Computed values

Cs2CdSe2O6 in R-3m (+1.5% biaxial strain in the (10-10) plane) was studied in DFT (LDA), where its calculated minimum direct band gap equals 4.002 eV.

Within MEAM (force field), FeCoNi6 in P4/mmm is found to have a K0 of 190 GPa.

rutile-type nickel difluoride was studied in DFT-PBE, where its a equals 4.715 angstrom, its c equals 3.094 angstrom, its density ρ equals 4.669 g/cc and its average nearest-neighbor distance ⟨dNN⟩ equals 2.021 angstrom. When it is measured, a = 4.65, c = 3.084 Å (diffraction) and the density is 4.7 g/cm³ (298 K).

Within MACE-MPA-0+D3(BJ) (machine-learned potential), 3R-tungsten disulphide in R3m (-0.8% uniaxial strain along [11-20]) is found to have a strain energy per atom of 0.907 meV atom⁻¹ and a σ (uniaxial, tension positive) of -2.082 GPa.

ScGeSbTe4 in Cmme (-0.8% biaxial strain in the (001) plane) was studied in MACE-MPA-0 (machine-learned potential), where its mean atomic volume equals 30.3 Å³ per atom.

Within DFT-PBE, TiPb2TaO6 in Pmm2 is found to have a mean atomic volume of 13.1 Å³ per atom.

ordered AlP0.5As0.5 in R3m (at 2 GPa) was studied in GFN1-xTB (tight binding), where its mean atomic volume equals 20.9 Å³ per atom.

ordered Sn0.5Si0.5C in P-4m2 (+1% biaxial strain in the (100) plane, other dimensions held) was studied in PET-OMat-S (machine-learned potential), where its strain energy per atom equals 3.353 meV atom⁻¹ and its average in-plane normal stress (+ tensile, − compressive) equals 3.987 GPa.

In2GaSc3N6 in Cm was studied in DFT-PBEsol, where its direction-averaged hole mass mh (harmonic mean) equals 0.842 m_e.

CdZnS2 in R3m (-2% biaxial strain in the (0001) plane) was studied in optB88-vdW, where its strain energy per atom equals 5.537 meV atom⁻¹ and its average in-plane normal stress (+ tensile, − compressive) equals -2.079 GPa.

Within GW (G₀W₀@PBE), ordered Ga0.5Al0.5As0.5P0.5 in Pmm2 (remark: doubtful: the result may have an error that comes from the set-up or the analysis) is found to have a calculated minimum direct band gap of 2.057 eV.

Within DFT-PBEsol, cesium tetraiodomercurate(II) in P21 is found to have a direction-averaged hole mass mh (harmonic mean) of 0.611 m_e.